DFT results

1. tetragonal CdFe2O4 in I41/amd, no. 141: PET-OMat-S (machine-learned potential) (remark: doubtful; without LO-TO splitting) highest Γ-point phonon frequency 640 cm⁻¹; vs experiment: CdFe2O4 (Fd-3m): highest zone-centre phonon 644 cm⁻¹ (powder, Raman)
2. Cd3S2Te in P3m1: DFT-LDA (remark: without LO-TO splitting) highest Γ-point phonon frequency 297 cm⁻¹